DFT results

## (0 1 0) AgCs₂S₄V surface (space group #70), 13.9 Å thick film
HSE results
electron affinity χ: 2.94 eV

## In₃N₂P (space group #156), silicon replacing indium (site 3 of 6), 1 out of 18
HSE results
density of states within about 0.4 eV of the Fermi energy: 0.045 states/eV per atom

## HfN₃Y₂ (space group #164)
r²SCAN results
lattice parameter a: 3.345 angstrom
unit-cell parameter c: 8.307 angstrom
ρ_calc: 8.215 g/cm³
average nearest-neighbor distance ⟨dNN⟩: 2.337 angstrom
shortest interatomic contact: 2.285 angstrom

## CuInSSe (space group #1)
r²SCAN results
calculated band gap Eg: 0.00 eV
measured: CuInSSe (alloy, I-42d): band gap 1.2 eV

## Ga₅RuY (space group #123), iron replacing ruthenium, 1 out of 4
HSE results
density of states within about 0.4 eV of the Fermi energy: 0.297 states/eV per atom

## (101̄0) AsCuMg surface (space group #186), 7.1 Å thick film
BEEF-vdW results
electron affinity χ: 4.39 eV

## Pd6Cu2Ge (space group P-62m), neutral O interstitial, 27-atom cell
r²SCAN results
max. displacement of host atoms: 0.361 angstrom

## (0 1 0) AlIn₃N₃P surface (space group #8), 7.1 Å thick film
HSEsol results
calculated direct band gap: 1.234 eV

## (1 1 0) In₄RhSc₅ surface (space group #123), 8.9 Å thick film
HSE results
vacuum work function: 3.87 eV

## CuMgO₂ (space group #67), neutral oxygen monovacancy (6-fold site), 32-atom host supercell
DFT-LDA results
density of states within about 0.4 eV of the Fermi energy: 0.267 states/eV per atom

## (1 0 1) BaMg surface (space group #123), 12.1 Å thick film
rMS-RPBEl results
surface energy per unit area: 0.37 J/m²

## CaSnO3 (space group Pnma), (100) surface, 5.7 Å film
HISS+SOC results
calculated direct band gap: 4.387 eV